Computed values

We ran GGA-PBEsol on Ge2Si5 (space group R3m) and found that its lattice constant a is 3.886 Å, its lattice constant c is 66.62 Å, its density is 3.267 g/cm³ and its mean distance to the nearest neighbour is 2.368 Å.

We ran PBE+D3(BJ) on Se (selenium) (space group P3121) (at 1.5 GPa) and found that its lattice constant a is 3.948 Å, its lattice constant c is 5.150 Å, its density is 5.660 g/cm³, its mean distance to the nearest neighbour is 2.456 Å and its shortest distance from Se to another atom is 2.456 Å. Measurements on Se (gray (hexagonal), P3121) at ambient pressure find a = 4.36, c = 4.95 Å. Measurements on Se (grey, P3121) at ambient pressure find a density of 4810 kg/m³.

When MnB2 (manganese diboride) (space group P6/mmm) (+1.5% biaxial strain in the (0001) plane) is calculated with GGA-PBEsol, the lattice constant a is 3.034 Å, the lattice constant c is 2.860 Å, the density is 5.575 g/cm³, the mean distance to the nearest neighbour is 1.922 Å, the shortest distance from Mn to its first shell of neighbours is 2.261 Å and the longest distance from Mn to its first shell of neighbours is 2.261 Å. Measurements on unstrained MnB2 (P6/mmm) find a = 3.009, c = 3.039 Å and a density of 5.3 g/cm³.

When Hf2Pb3C3Sn2 (space group R3m) (at 4 GPa) is calculated with DFT-LDA, the lattice constant a is 3.402 Å, the lattice constant c is 58.53 Å, the density is 10.63 g/cm³, the mean distance to the nearest neighbour is 2.351 Å, the shortest distance from Pb to its first shell of neighbours is 2.168 Å and the longest distance from Pb to its first shell of neighbours is 2.225 Å.

We ran GGA-PBE on YInN2 (space group P4/nmm) and found that its lattice constant a is 3.443 Å, its lattice constant c is 9.419 Å, its density is 6.892 g/cm³ and its mean distance to the nearest neighbour is 2.307 Å.

We ran r2SCAN meta-GGA on CsAsI4 (space group Cmmm) and found that its lattice constant a is 11.70 Å, its lattice constant b is 11.80 Å, its lattice constant c is 4.379 Å, its density is 3.932 g/cm³ and its mean distance to the nearest neighbour is 3.017 Å.

We ran GGA-PBE on ordered Ta0.5Nb0.5Ru (space group P4/mmm) and found that its lattice constant a is 3.065 Å, its lattice constant c is 6.855 Å, its density is 12.28 g/cm³, its mean distance to the nearest neighbour is 2.725 Å, its shortest distance from Nb to its first shell of neighbours is 2.844 Å and its longest distance from Nb to its first shell of neighbours is 3.065 Å.

We ran GGA-PBEsol on NbTiSi2 (space group Immm) and found that its lattice constant a is 3.537 Å, its lattice constant b is 4.479 Å, its lattice constant c is 7.504 Å, its density is 5.502 g/cm³, its mean distance to the nearest neighbour is 2.566 Å and its shortest distance from Nb to its first shell of neighbours is 2.603 Å.

When cubic perovskite barium titanate (at 4.5 GPa) is calculated with GGA-PBE, the lattice constant a is 3.986 Å, the density is 6.116 g/cm³, the mean distance to the nearest neighbour is 2.158 Å, the shortest distance from Ba to its first shell of neighbours is 2.818 Å, the longest distance from Ba to its first shell of neighbours is 2.818 Å and the change in volume is -2.564 %. In the lab, BaTiO3 (cubic perovskite, Pm-3m) at ambient pressure shows a density of 6 g/cm³. In the lab, BaTiO3 (perovskite (E2_1), Pm-3m) at ambient pressure shows a = 3.98 Å (indexed as cubic perovskite type).

We ran GGA-PBEsol on BaSrHf2O6 (space group Cmmm) (-1.5% uniaxial strain along [100]) and found that its lattice constant a is 8.086 Å, its lattice constant b is 8.266 Å, its lattice constant c is 4.166 Å, its density is 8.087 g/cm³, its mean distance to the nearest neighbour is 2.195 Å and its shortest distance from Ba to its first shell of neighbours is 2.744 Å.

We ran GGA-PBE on Ga2CS (space group R3m) (+2% uniaxial strain along [0001]) and found that its lattice constant a is 3.505 Å, its lattice constant c is 19.02 Å, its density is 4.519 g/cm³, its mean distance to the nearest neighbour is 2.090 Å, its shortest distance from Ga to its first shell of neighbours is 1.978 Å and its longest distance from Ga to its first shell of neighbours is 2.052 Å.

We ran GGA-PBEsol on AlTaO4 (aluminum tantalate) (space group P-4m2) (at 3 GPa) and found that its lattice constant a is 3.374 Å, its lattice constant c is 5.069 Å, its density is 7.823 g/cm³, its mean distance to the nearest neighbour is 1.906 Å and its mean distance from the Al site to its 4 nearest neighbours is 1.905 Å. In experiments on AlTaO4 (alumotantite, Pbcn) at ambient pressure, the density is 7.47 g/cm³.

We ran PBE+U on RuVLi3O5 (space group P-1) and found that its lattice constant a is 5.242 Å, its lattice constant b is 5.967 Å and its lattice constant c is 6.587 Å.

When TiZrSr2O6 (space group I4/m) is calculated with GGA-PBEsol, the lattice constant a is 5.615 Å, the lattice constant c is 8.078 Å, the density is 5.351 g/cm³ and the mean distance to the nearest neighbour is 2.100 Å.

We ran GGA-PBE on Al3ScLa2S9 (space group Cmmm) (at 6 GPa) and found that its lattice constant a is 6.441 Å, its lattice constant b is 19.55 Å, its lattice constant c is 4.519 Å, its density is 4.039 g/cm³, its mean distance to the nearest neighbour is 2.399 Å and its mean distance from the Sc site to its 12 nearest neighbours is 3.124 Å.

We ran GGA-PBE on ordered Sn0.2Si0.8C (space group R3m) and found that its lattice constant a is 3.194 Å, its lattice constant c is 39.41 Å, its density is 4.164 g/cm³, its mean distance to the nearest neighbour is 1.910 Å, its shortest distance from C to its first shell of neighbours is 1.850 Å and its longest distance from C to its first shell of neighbours is 2.066 Å.

When ordered Sn0.5Ge0.5Se2 (space group P-3m1) is calculated with PBE+D3(BJ), the lattice constant a is 3.766 Å, the lattice constant c is 22.87 Å, the density is 5.996 g/cm³, the mean distance to the nearest neighbour is 2.665 Å, the shortest distance from Se to its first shell of neighbours is 2.612 Å and the longest distance from Se to its first shell of neighbours is 2.713 Å.

When Cu2Co8TaTi (space group R3m) (-1% uniaxial strain along [0001]) is calculated with GGA-PBEsol, the lattice constant a is 4.613 Å, the lattice constant c is 22.32 Å, the density is 10.02 g/cm³, the mean distance to the nearest neighbour is 2.413 Å, the shortest distance from Cu to its first shell of neighbours is 2.659 Å and the longest distance from Cu to its first shell of neighbours is 2.828 Å.

We ran GGA-PBEsol on AuLi2P (space group P63/mmc) (-1.2% biaxial strain in the (0001) plane) and found that its lattice constant a is 4.181 Å, its lattice constant c is 7.761 Å, its density is 6.836 g/cm³, its mean distance to the nearest neighbour is 2.490 Å, its shortest distance from Au to its first shell of neighbours is 2.414 Å and its longest distance from Au to its first shell of neighbours is 2.414 Å.

When gamma-CuTi (at 8 GPa) is calculated with GGA-PBE, the lattice constant a is 3.064 Å, the lattice constant c is 5.829 Å, the density is 6.760 g/cm³, the mean distance to the nearest neighbour is 2.559 Å, the shortest distance from Cu to its first shell of neighbours is 2.521 Å and the longest distance from Cu to its first shell of neighbours is 3.109 Å. In experiments on CuTi (amorphous) at ambient pressure, the density is 6.25 g/cm³. In experiments on CuTi (γ, tetragonal, P4/nmm) at ambient pressure, a = 3.13, c = 5.91 Å (X-ray powder diffraction).

We ran GGA-PBEsol on baddeleyite-type titanium dioxide (space group P21/c) (+2% biaxial strain in the (100) plane) and found that its lattice constant a is 4.741 Å, its lattice constant b is 4.964 Å, its lattice constant c is 5.104 Å, its density is 4.489 g/cm³, its mean distance to the nearest neighbour is 1.913 Å and its shortest distance from Ti to its first shell of neighbours is 1.876 Å. Experiment gives unstrained TiO2 (akaogiite, P21/c) a density of 4.72 g/cm³.

We ran GGA-PBEsol on Zn4Cu2AuCo (space group Pmmm) and found that its lattice constant a is 3.508 Å, its lattice constant b is 5.379 Å, its lattice constant c is 5.453 Å, its density is 10.40 g/cm³ and its mean distance to the nearest neighbour is 2.571 Å.

When ordered Hf0.5Ti0.5N (space group P-6m2) is calculated with r2SCAN meta-GGA, the lattice constant a is 3.045 Å, the lattice constant c is 5.265 Å, the density is 9.992 g/cm³, the mean distance to the nearest neighbour is 2.184 Å, the shortest distance from Ti to its first shell of neighbours is 2.172 Å and the longest distance from Ti to its first shell of neighbours is 2.172 Å.

We ran PBE+D3(BJ) on HfCl4 (space group P2/c) and found that its lattice constant a is 6.312 Å, its lattice constant b is 7.376 Å, its lattice constant c is 6.186 Å, its density is 3.899 g/cm³, its mean distance to the nearest neighbour is 2.385 Å and its β of the conventional cell is 108.7 °. Experiment gives it a = 6.327, b = 7.377, c = 6.2 Å (diffraction, on the paper's own axes) and a density of 3.9 g/cm³.